DFT results

| crystal | symmetry | case | lab value | functional | remark | result |
|---|---|---|---|---|---|---|
| B1 InN | - | - | InN (P63mc): volume = 15.39 Å³/atom (diffraction) | PBEsol+D3 | - | volume 12 Å³/atom |
| rhombohedral MgPO3 | R-3 | - | - | DFT-PBEsol | - | hole mass (harmonic mean over directions) 2.539 m_e; shear modulus (Hill average) 89.62 GPa; Young's modulus (Hill average) 231.8 GPa; elastic constant C11 327.8 GPa; elastic constant C12 150.1 GPa |
| orthorhombic indium gallium nitride (InGa4N5) | Imm2 | - | - | DFT-PBEsol | without LO-TO splitting | highest zone-center phonon frequency 673 cm-1 |
| Nowotny–Juza LiZnP | - | pressure: 6 GPa | LiZnP (F-43m) at ambient pressure: band gap = 2.04 eV (direct) | TASK | - | calculated band gap 1.9 eV |
| B-Nb2O5 | C2/c | - | volume = 11.91 Å³/atom (diffraction) | MACE-MPA-0 (machine-learned potential) | - | volume 13 Å³/atom |
| hexagonal titanium cobalt sulfide (Ti2CoS3) | P6322 | - | - | WC | not the ground state; doubtful: it includes the strain energy of another functional's geometry | formation energy -1.1 eV/atom |
| orthorhombic MgZn2S2Te | Imm2 | -1.6% [100] uniaxial strain | - | DFT-HSE06 | - | calculated smallest direct gap 2.172 eV |
| orthorhombic intermetallic TaNb4Mo | Cmmm | +2% strain along the [100] axis, no transverse cell relaxation | - | vdW-DF3-opt2 | - | density of states within about 0.2 eV of the Fermi level 1.262 states/eV per atom |